Simulation summary

Calculations on monoclinic ordered Sr₀.₅Ca₀.₅I₂ in P2/m (-1% isotropic strain within the (100) plane) with HSE06+D3 yield an average volume per atom of 44.2 Å³/atom.

With PBEsol, we obtain for tetragonal TiNiPd₂ in P4/mmm an average volume per atom of 13.4 Å³/atom.

Calculations on hexagonal YVN₂ in P6₃/mmc with HSE06 yield an average volume per atom of 10.9 Å³/atom.

Calculations on orthorhombic Y₂NiCu in Amm2 with HSE06 yield an average volume per atom of 21.0 Å³/atom.

Calculations on orthorhombic In₄N₃Sb in Pmm2 with LDA yield an average volume per atom of 18.8 Å³/atom.

Calculations on cubic Ni₈N in Fm3̄m with r²SCAN yield an average volume per atom of 10.1 Å³/atom.

With rVV10, we obtain for tetragonal ordered PbSe₀.₅S₀.₅ in P4mm an average volume per atom of 29.0 Å³/atom.

With HSE06, we obtain for orthorhombic TaV₃Mo₄ in Pmmm an average volume per atom of 14.7 Å³/atom.

With HSE06, we obtain for tetragonal CuSnAs₂ in I4̄2d an average volume per atom of 24.0 Å³/atom.

Calculations on trigonal SiC in P3m1 with r²SCAN+D3(BJ)-ATM yield an average volume per atom of 10.3 Å³/atom. In experiments on SiC (24-layer polytype, R3m), the volume is 10.37 Å³/atom (diffraction).

Calculations on hexagonal ordered Ti₃Ge₀.₅Si₀.₅ in P6̄m2 with PET-OMat-S (machine-learned potential) yield an average volume per atom of 15.9 Å³/atom.

Calculations on trigonal NbPtS₃Se in P3m1 with r²SCAN+D3(BJ) yield an average volume per atom of 19.5 Å³/atom.